Simulation summary

α-AgGaO$_{2}$ in R$\bar{3}$m, rhombohedral by DFT-r2SCAN -> volume 12.0 Å3/atom [lab value: AgGaO2 (Pna21): volume = 13.59 Å³/atom (293 K, diffraction)]